{"formula": "PtRhAl2", "sg": "I-4m2", "case": "lattice fixed to that of PtNiAl2", "xc": "HSE06", "calculated energy band gap [eV]": 0.0}
{"formula": "Rb2PdOSe", "sg": "Imm2", "case": "+3.6% [010]/[001] shear strain", "xc": "HSE06", "calculated energy band gap [eV]": 2.2}
{"formula": "BaCdOPo", "sg": "P63mc", "xc": "TASK", "calculated energy band gap [eV]": 2.1}
{"formula": "Cs2TaOI4Br", "sg": "I4mm", "xc": "OFR2", "calculated energy band gap [eV]": 1.2}
{"formula": "Ni2PtMn", "sg": "P4/mmm", "xc": "HSE06", "calculated energy band gap [eV]": 0.0}
{"formula": "AgTlI2", "sg": "I4/mcm", "case": "at 2 GPa", "xc": "LDA", "calculated energy band gap [eV]": 1.2}
{"formula": "Sb2S2Te", "sg": "R-3m", "case": "-0.75% isotropic strain within the (0001) plane", "xc": "DD-r2SCANH", "calculated energy band gap [eV]": 1.1}
{"formula": "Hf3Rh2Cu", "sg": "P4/mmm", "xc": "r2SCAN+rVV10", "calculated energy band gap [eV]": 0.0}
{"formula": "BaSr3Ni4Si4", "sg": "I4mm", "xc": "N12", "calculated energy band gap [eV]": 0.0}
{"formula": "CrCl3", "sg": "R-3c", "xc": "LDA", "calculated energy band gap [eV]": 0.6, "experiment": "CrCl3 (phase not stated): band gap = 3.0 eV (bulk)"}
{"formula": "HfPbGe2O8", "sg": "Cmmm", "case": "lattice fixed to that of HfSnGe2O8", "xc": "LDA", "calculated energy band gap [eV]": 1.5}
{"formula": "mercury telluride (HgTe)", "sg": "P3221", "case": "+2.4% [11-20]/[0001] shear strain", "xc": "r2SCAN0", "calculated energy band gap [eV]": 2.1, "experiment": "unstrained HgTe (F-43m): band gap = 0 eV (a semimetal, at an unstated temperature)"}